At the r2SCAN+rVV10 level, cubic AuGeAs in P2₁3 shows a volume of 19.4 Å³ per atom.
At the r2SCAN+rVV10 level, NaMgPO4 in Pc shows a volume of 13.9 Å³ per atom. Experiment gives NaMgPO4 (P212121) a volume of 10.93 Å³/atom (293 K, diffraction).
According to vdW-DF-cx, orthorhombic TaO₂I in Cmcm has a volume of 19.0 Å³ per atom.
At the DFT (PBE) level, cubic zirconium monoarsenide in Fm3̄m shows a volume of 20.4 Å³ per atom. Measurements on ZrAs (P63/mmc) find a volume of 20.16 Å³/atom (diffraction).